Simulation summary

Pb2CoTeO6 [R-3, #148] / r²SCAN+U (remark: has imaginary modes; without LO-TO splitting) / top zone-centre optical mode 704 cm^-1
Bi2FeF8 [C2/m, #12] / r²SCAN+U (remark: without LO-TO splitting) / top zone-centre optical mode 521 cm^-1
pyrargyrite (silver thioantimonite) / DFT (r2SCAN) (remark: without LO-TO splitting) / top zone-centre optical mode 335 cm^-1 [lab value: highest zone-centre phonon 322 cm⁻¹ (powder, 77 K, infrared absorption)]
Ba2BiVO6 [Cmc21, #36] / DFT (r2SCAN) (remark: without LO-TO splitting) / top zone-centre optical mode 842 cm^-1
PrCuAl3 [I4mm] / DFT (r2SCAN) (remark: without LO-TO splitting) / top zone-centre optical mode 339 cm^-1
AsTe [Fm-3m, #225] / r²SCAN+rVV10 (remark: without LO-TO splitting) / top zone-centre optical mode 148 cm^-1
olivine-type Mn2SiS4 / DFT (r2SCAN) (remark: without LO-TO splitting) / top zone-centre optical mode 546 cm^-1
Ti2Rh6B [Fm-3m] / DFT (r2SCAN) (remark: without LO-TO splitting) / top zone-centre optical mode 664 cm^-1
Au4SnP10 [R3m] / DFT (r2SCAN) (remark: without LO-TO splitting) / top zone-centre optical mode 483 cm^-1
CsTbSiS4 [P212121, #19] / r²SCAN+rVV10 (remark: without LO-TO splitting) / top zone-centre optical mode 571 cm^-1
Li2FeBr4 [Cmmm, #65] / r²SCAN+U (remark: without LO-TO splitting) / top zone-centre optical mode 311 cm^-1
InCr2VO6 [R3, #146] / r²SCAN+U (remark: without LO-TO splitting) / top zone-centre optical mode 659 cm^-1
Er2ZnS4 [Pnma] / DFT (r2SCAN) (remark: without LO-TO splitting) / top zone-centre optical mode 372 cm^-1
Zr5Te4 [I4/m] / DFT (r2SCAN) (remark: without LO-TO splitting) / top zone-centre optical mode 209 cm^-1
Ag2HgSnSe2S2 [C2, #5] / r²SCAN+rVV10 (remark: without LO-TO splitting) / top zone-centre optical mode 334 cm^-1
HfSn(BO3)2 [R-3] / DFT (r2SCAN) (remark: without LO-TO splitting) / top zone-centre optical mode 1245 cm^-1
B2 TiRu [Pm-3m] / DFT (r2SCAN) (remark: without LO-TO splitting) / top zone-centre optical mode 227 cm^-1
monoclinic FeC2O4·2H2O / r²SCAN+U+rVV10 (remark: without LO-TO splitting) / top zone-centre optical mode 3435 cm^-1
bixbyite-type praseodymium sesquioxide / DFT (r2SCAN) (remark: without LO-TO splitting) / top zone-centre optical mode 538 cm^-1 [lab value: Pr2O3 (P-3m1): highest zone-centre phonon 413 cm⁻¹ (single crystal, Raman spectroscopy)]
Ca2CoHfO6 [P21/c] / r²SCAN+U (remark: without LO-TO splitting) / top zone-centre optical mode 775 cm^-1
Li8PbO6 (octalithium plumbate) [R-3, #148] / DFT (r2SCAN) (remark: without LO-TO splitting) / top zone-centre optical mode 619 cm^-1
KSrPO4 (potassium strontium phosphate) [Pnma, #62] / DFT (r2SCAN) (remark: has imaginary modes; without LO-TO splitting) / top zone-centre optical mode 1086 cm^-1
ScB2C2 [Pbam] / DFT (r2SCAN) (remark: without LO-TO splitting) / top zone-centre optical mode 1219 cm^-1
CaSn2O3 [Pnma, #62] / r²SCAN+rVV10 (remark: without LO-TO splitting) / top zone-centre optical mode 661 cm^-1
LiBeP [P4/nmm, #129] / DFT (r2SCAN) (remark: without LO-TO splitting) / top zone-centre optical mode 632 cm^-1
SrMnTi(PO4)3 [Cc, #9] / r²SCAN+U (remark: without LO-TO splitting) / top zone-centre optical mode 1194 cm^-1
antiperovskite Ca3BiN / DFT (r2SCAN) (remark: without LO-TO splitting) / top zone-centre optical mode 306 cm^-1
Sr3NiPtO6 [R-3c, #167] / r²SCAN+U (remark: without LO-TO splitting) / top zone-centre optical mode 636 cm^-1
Zr2Al4C5 [R-3m, #166] / DFT (r2SCAN) (remark: without LO-TO splitting) / top zone-centre optical mode 812 cm^-1
CuCoO3 [R-3, #148] / r²SCAN+U (remark: without LO-TO splitting) / top zone-centre optical mode 630 cm^-1
KPaAs2 [R-3m, #166] / r²SCAN+rVV10 (remark: without LO-TO splitting) / top zone-centre optical mode 181 cm^-1
AgSc(SO4)2 [C2/m, #12] / DFT (r2SCAN) (remark: without LO-TO splitting) / top zone-centre optical mode 1265 cm^-1